Calculated properties

With r²SCAN0, we obtain for cubic MnTcF<sub>6</sub> in Fm-3m (in the ferromagnetic phase) a calculated band gap of 5.26 eV.
Calculations on CdGa2SiAs4 in I-42m with hybrid DFT (HSE06) yield an average volume per atom of 23.4 A^3/atom.
With DFT (LDA), we obtain for trigonal Co<sub>6</sub>Pt<sub>2</sub>SiGe<sub>3</sub> in P3m1 an average DOS within approximately ±0.4 eV of the Fermi level of 0.939 states/eV per atom and a maximum site-projected spin moment of 0.002 μB.
With r²SCAN+D3(BJ), we obtain for monoclinic C<sub>5</sub>H<sub>5</sub>FBrN in P2<sub>1</sub>/m an average volume per atom of 12.1 A^3/atom.
With hybrid DFT (HSE06), we obtain for orthorhombic CrSi<sub>2</sub> in Fddd a maximum first-shell Cr–neighbour separation r<sub>max</sub> of 2.503 Å.
With PBEsol+SOC, we obtain for tetragonal Ir<sub>8</sub>Fe in I4/mmm a magnetic moment of 0.18 μB per atom.
Experiment gives CdSe (P63mc) a volume of 28.05 Å³/atom (diffraction). With N12, we obtain for rhombohedral CdSe in R3m an average volume per atom of 28.5 A^3/atom.
Calculations on tetragonal MnFe<sub>5</sub>Pd<sub>2</sub> in I4/mmm with optPBE-vdW yield an average DOS within approximately ±0.2 eV of the Fermi level of 1.130 states/eV per atom, an electron spin polarization in an energy window around E<sub>F</sub> of -47.83 % and a maximum site-projected spin moment of 3.203 μB.